compound; symmetry; case; functional; remark; result; expt.
Ag9InSn2; P-6m2; -2.4% biaxial strain in the (11-20) plane; PBEsol; -; D(E) averaged from about 0.4 eV below to about 0.4 eV above EF 0.318 states/eV per atom; -
thallium lead copper oxide (Tl2Pb2CuO6); #139; in the Tl2Ba2CuO6 lattice; PBE; -; D(E) averaged from about 0.4 eV below to about 0.4 eV above EF 0.086 states/eV per atom; -
Li4Cu4PAs3; #38; -; MS2; -; D(E) averaged from about 0.4 eV below to about 0.4 eV above EF 0.319 states/eV per atom; -
TaSiC2; #6; uniaxial [001] strain of -1.5%; rev-vdW-DF2; -; D(E) averaged from about 0.4 eV below to about 0.4 eV above EF 0.337 states/eV per atom; -
hafnium titanium nitride (Hf2TiN3); #12; Immm-type ordering; rVV10; -; D(E) averaged from about 0.4 eV below to about 0.4 eV above EF 0.386 states/eV per atom; -
TiMn2; P63/mmc; -2.25% biaxial strain in the (0001) plane, other dimensions held; r2SCAN; -; "D(E) averaged from about 0.4 eV below to about 0.4 eV above EF 1.158 states/eV per atom; energy difference ΔE with respect to the unstrained lattice 22.63 meV atom⁻¹; half-trace of the in-plane stress tensor (compression negative) -13.37 GPa"; -
Ir3Se8; R-3; -; r2SCAN; doubtful; D(E) averaged from about 0.4 eV below to about 0.4 eV above EF 0.282 states/eV per atom; -
iron platinum germanide (Fe9Pt2Ge); #65; uniaxial [100] strain of -1%; PBE; -; "D(E) averaged from about 0.4 eV below to about 0.4 eV above EF 0.967 states/eV per atom; spin polarisation of the electronic states near the Fermi level -39.42 %; largest on-site spin moment 2.645 μB; energy difference ΔE with respect to the unstrained lattice 0.695 meV atom⁻¹; uniaxial stress σ (positive in tension) -1.780 GPa"; -
B2 W0.5Mo0.5; -; -; PBE+rVV10L; -; D(E) averaged from about 0.4 eV below to about 0.4 eV above EF 0.540 states/eV per atom; -
zirconium tungsten titanium silicide (Zr2W3Ti3Si8); #25; uniaxial [001] strain of +1%; PBE; -; D(E) averaged from about 0.4 eV below to about 0.4 eV above EF 0.578 states/eV per atom; -
tantalum niobium nitride (TaNb2N3); #11; uniaxial [001] strain of +2%; PBEsol; -; "D(E) averaged from about 0.4 eV below to about 0.4 eV above EF 0.412 states/eV per atom; energy difference ΔE with respect to the unstrained lattice 3.104 meV atom⁻¹; uniaxial stress σ (positive in tension) 4.868 GPa"; -
Fe3CoPt4Ni4 intermetallic; #25; uniaxial [100] strain of +2%; PBE; -; "D(E) averaged from about 0.4 eV below to about 0.4 eV above EF 0.945 states/eV per atom; spin polarisation of the electronic states near the Fermi level -53.59 %; largest on-site spin moment 3.090 μB; energy difference ΔE with respect to the unstrained lattice 2.751 meV atom⁻¹; uniaxial stress σ (positive in tension) 3.360 GPa"; -
ordered CuS0.5Se0.5; #156; -; PBEsol; -; D(E) averaged from about 0.4 eV below to about 0.4 eV above EF 0.320 states/eV per atom; -
ZrRu6Si6; P6/mmm; on the lattice of ZrCo6Si6; TPSS; -; D(E) averaged from about 0.4 eV below to about 0.4 eV above EF 0.711 states/eV per atom; -
manganese telluride (MnTe); #63; -; LDA; -; "D(E) averaged from about 0.4 eV below to about 0.4 eV above EF 0.895 states/eV per atom; largest on-site spin moment 3.312 μB"; MnTe (P63/mmc): ordered moment = 4.62 μB (for Mn, at 2 K, by neutron diffraction, on a single crystal)
SnSi6C4Ge3; #160; -; GFN1-xTB (tight binding); doubtful: it relaxed to a cell whose proportions differ from the given one's by over 8%; D(E) averaged from about 0.4 eV below to about 0.4 eV above EF 0.164 states/eV per atom; -